First-principles data

Calculations on monoclinic ScZr$_{2}$O$_{5}$Br (P2$_{1}$/m) with HSE06+D3 yield a volume of 14 Å³/atom.

Calculations on monoclinic Li$_{4}$Zn$_{3}$O$_{5}$ (C2) with HSE06 yield a volume of 10 Å³/atom.

Calculations on monoclinic molybdenum disulfide (C2/m) with r2SCAN+rVV10 yield a volume of 18 Å³/atom. When MoS2 (R3m) is measured, the volume is 17.68 Å³/atom (diffraction).

Calculations on trigonal BaSn$_{3}$Sb$_{2}$ (P$\bar{3}$m1) with r2SCAN+rVV10 yield a volume of 30 Å³/atom.

With HSE06, we obtain for rock salt potassium bromide (Fm$\bar{3}$m) a volume of 37 Å³/atom. When it is measured, the volume is 35.69 Å³/atom (diffraction).

With r2SCAN, we obtain for cubic Sr$_{3}$Co$_{4}$Ge$_{4}$ (I$\bar{4}$3m) a volume of 19 Å³/atom.

Calculations on rhombohedral GaSnBr$_{3}$ (R$\bar{3}$) with optB86b-vdW yield a volume of 35 Å³/atom.

With r2SCAN, we obtain for Li2Sr5O5 (R3m) a volume of 17 Å³/atom.